Simulation summary

Within r2SCAN, Cd2MgZn3Te6 in P1 is found to have a cell volume per atom of 31.5 Å³/atom.

Within MACE-MPA-0 (machine-learned potential), SrBaAsI in R3m, no. 160 (+0.8% biaxial strain in the (11-20) plane) is found to have a cell volume per atom of 39.9 Å³/atom.

Within r2SCAN+SOC, the Sr-La-Ag-Sn compound SrLaAg₂Sn₂ in P3̄m1, no. 164 is found to have a cell volume per atom of 27.8 Å³/atom.

Within HSE06, CsRb2KF4 in Imm2 is found to have a cell volume per atom of 24.4 Å³/atom.

Within SevenNet-0 (machine-learned potential), scheelite-type VYO₄ in I4₁/a, no. 88 is found to have a cell volume per atom of 12.2 Å³/atom. As measured, VYO4 (I41/amd) has a volume of 13.28 Å³/atom (diffraction).

Within r2SCAN+SOC, ZrV5W2 in I4/mmm is found to have a cell volume per atom of 14.9 Å³/atom.

Within LDA, L12 Mn₃Ge in Pm3̄m, no. 221 is found to have a cell volume per atom of 11.3 Å³/atom.

Within PET-OMat-S (machine-learned potential), scandium aluminum nitride (ScAlN₂) in R3m, no. 160 is found to have a cell volume per atom of 12.7 Å³/atom.

Within r2SCAN+SOC, the Ti-Sn compound Ti₂Sn in P6₃/mmc, no. 194 (-3% biaxial strain in the (0001) plane) is found to have a cell volume per atom of 17.3 Å³/atom. As measured, unstrained Ti2Sn (P63/mmc) has a volume of 17.81 Å³/atom (diffraction).

Within HSE06, Zn₅Se₄Te in I4̄m2, no. 119 is found to have a cell volume per atom of 24.3 Å³/atom.

Within PBEsol, TaCr2N in Cmmm is found to have a cell volume per atom of 11.4 Å³/atom.

Within Hartree-Fock, TaNbAsP in Pc is found to have a cell volume per atom of 17.2 Å³/atom.

the Ag-Al compound AgAl in Pnma, no. 62 was studied in r2SCAN, where its cell volume per atom equals 17.1 Å³/atom. In the lab, AgAl (R-3m) shows a volume of 17.18 Å³/atom (diffraction).

the Ta-Nb-Cu-Ag compound TaNbCu₃Ag₃ in P4mm, no. 99 was studied in HSE06, where its cell volume per atom equals 15.3 Å³/atom.

the Ca-Cd-Ga compound CaCdGa₃ in I4̄m2, no. 119 was studied in PET-MAD-S 1.6 (machine-learned potential), where its cell volume per atom equals 20.9 Å³/atom.

LaMnCo2 in R-3m was studied in optPBE-vdW, where its cell volume per atom equals 17.9 Å³/atom.

Within PET-MAD-S 1.6 (machine-learned potential), the Al-Zr-Zn compound Al₂Zr₂Zn in I4/mmm, no. 139 is found to have a cell volume per atom of 18.1 Å³/atom.

Within PET-MAD-S 1.6 (machine-learned potential), yttrium tungsten oxide (Y₆WO₁₂) in R3̄, no. 148 (+1.5% biaxial strain in the (11-20) plane) is found to have a cell volume per atom of 13.7 Å³/atom. As measured, unstrained Y6WO12 (R-3) has a volume of 13.45 Å³/atom (diffraction).

CaF2 in Fm-3m (+2% biaxial strain in the (110) plane) was studied in PBEsol, where its cell volume per atom equals 13.6 Å³/atom. When unstrained CaF2 (Fm-3m) is measured, the volume is 13.50 Å³/atom (100 K, diffraction).

Ag₃AsS₄ in Pmn2₁, no. 31 was studied in PBEsol, where its cell volume per atom equals 21.7 Å³/atom. When Ag3AsS4 (Pmn21) is measured, the volume is 22.33 Å³/atom (diffraction).

Within BLYP, palladium fluoride (PdF₃) in R3̄c, no. 167 is found to have a cell volume per atom of 14.1 Å³/atom. In the lab, it shows a volume of 12.78 Å³/atom (diffraction).

Within PET-OMat-S (machine-learned potential), In₂SSe₂ in Imm2, no. 44 is found to have a cell volume per atom of 30.2 Å³/atom.

magnesium zinc oxide (MgZnO₂) in P3̄m1, no. 164 (+1% uniaxial strain along [0001]) was studied in PET-OMat-S (machine-learned potential), where its cell volume per atom equals 10.0 Å³/atom.

the Ag-Cu-Zn compound Ag₂CuZn in C2/m, no. 12 was studied in LDA, where its cell volume per atom equals 14.2 Å³/atom.